Calculated properties

[r²SCAN] CdMoSeO6 in P21212: electronic dielectric permittivity ε_el (r2SCAN meta-GGA) = 4.49
[r2SCAN+DMFT at 600 K with a fixed double counting, paramagnetic, with an assumed rate for phonons] ScMn2Pd9 in P4/mmm, tetragonal: ρ_DMFT(600 K) = 71 μΩ-cm
[r²SCAN] Ta5NbC3 in P31m: shear elastic modulus = 145 GPa, E = 368 GPa
[r²SCAN] BaZn3GeN4 in Cm, monoclinic: volume = 13.2 Å³/atom
[AMSET without the carriers' screening of phonons (r2SCAN's bands fitted to HSE06's, with spin-orbit coupling)] CuAuGa2Te4 in Pc, monoclinic, temperature: 900, bands: hse06, carriers: holes, doping: 19: p-type Seebeck coefficient S (10¹⁹ cm⁻³, 900 K, AMSET) = 399 uV/K, AMSET power factor S²σ at optimal hole doping at 900 K = 26.4 μW/(cm K²), maximum p-type power factor along the best axis at 900 K from AMSET = 29.0 μW/(cm K²), AMSET peak σS² along the most favorable axis divided by σS² along the least favorable axis at equal p-type doping and 900 K = 1.2, ZT_max (p-type, T = 900 K, κ_ph assumed) = 1.25
[r2SCAN+rVV10] MgHg2ZnTe4 in I-42m, tetragonal, temperature: 300: c-axis κ_lat at 300 K from first-principles Boltzmann transport (r²SCAN) = 0.71 W/m·K
[r2SCAN+rVV10] Tl2PdAs2Se5 (100) in C2/c, monoclinic: IP = 4.62 eV
[HSE] Cu4CdZnSn2S8 in P-42m, tetragonal: computed bandgap energy = 1.14 eV
[GGA-PBEsol] Ag3In8Ga in C2, monoclinic: mass per unit volume = 7.97 g/cm³, E_hull (compound itself excluded from the hull) = 14 meV per atom, N(E_F) = 0.32 per eV per atom
[HSE06 with spin-orbit coupling where it matters, averaged at 300 K, over all directions] K6NaMg7H8F13 in P4mm, tetragonal: average effective mass of holes with the HSE06 hybrid functional = 0.92 m0
[HSE06+D3] GaSeCl in P-3m1: computed direct band gap = 3.27 eV, mass per unit volume = 3.99 g/cm³; vs measured: GaSeCl (phase not stated): density 3.54 g/cm³
[phonons at Γ and the response to a field (r2SCAN+U+rVV10)] Cd2Ni3O8 in C2/m, monoclinic, temperature: 600, bands: hse06, carriers: holes, doping: 19: low-frequency dielectric constant used as input to AMSET = 12.5, effective POP energy = 46 meV
[r²SCAN] Ca6ZrO8 in Fm-3m, cubic: shear elastic modulus = 73 GPa, E = 179 GPa
[r2SCAN+rVV10] CuMg2ScTe4 in I-42m, tetragonal: B_0 = 44 GPa
[r²SCAN] NiPt3Zn2H2 in P-3m1, trigonal: net magnetic moment μ = 0.00 μB/atom
[derived from HSE06, and from the Bethe-Salpeter equation (on r2SCAN's bands, from G0W0's gap), with any spin-orbit correction] (BF3)(SOClF)(CF4)2 in P1, triclinic, gap: G0W0: excitation energy of the lowest optically active exciton, including any spin-orbit correction = 5.21 eV
[a Pourbaix diagram (r2SCAN, with tabulated energies of ions and oxides)] Li2BaNd2Sc2Te6 in R-3m, pH: 7: Pourbaix decomposition energy at pH 7 and 1.23 V = 4.48 eV atom⁻¹, atomic fraction lost to dissolution or gas evolution at pH 7 and 1.23 V (excluding O and H) = 54 %, PBR based on oxygen-containing solid products (pH 7, 1.23 V) = 0.6
[HSEsol] Ga3AlP4 in Pmn2_1, orthorhombic: volume = 20.0 Å³/atom
[r2SCAN+U] Li4Ge9O20 in I4_1/a, tetragonal: net magnetic moment μ = 0.00 μB/atom
[r2SCAN+U] Tl4TiSnO6 in P2_1/m, monoclinic: net magnetic moment μ = 0.00 μB/atom
[r²SCAN] Ca2Ta2O7 in Imma, orthorhombic: formation energy per atom = -3.31 eV atom⁻¹
[AMSET without the carriers' screening of phonons (r2SCAN's bands fitted to HSE06's, with spin-orbit coupling)] BaGe2As2 in P4_2mc, tetragonal, temperature: 900, bands: hse06, carriers: holes, doping: 19: p-type Seebeck coefficient S (10¹⁹ cm⁻³, 900 K, AMSET) = 284 uV/K, AMSET power factor S²σ at optimal hole doping at 900 K = 6.3 μW/(cm K²), maximum p-type power factor along the best axis at 900 K from AMSET = 6.6 μW/(cm K²), AMSET peak σS² along the most favorable axis divided by σS² along the least favorable axis at equal p-type doping and 900 K = 1.2, ZT_max (p-type, T = 900 K, κ_ph assumed) = 0.43
[r2SCAN+rVV10] MgAs4 in P4_12_12, tetragonal: mass per unit volume = 4.65 g/cm³, E_hull (compound itself excluded from the hull) = -43 meV per atom, E_coh = 3.11 eV atom⁻¹; vs measured: density 4.62 g/cm³
[r²SCAN] Bi5GaF6 in R32: volume = 21.7 Å³/atom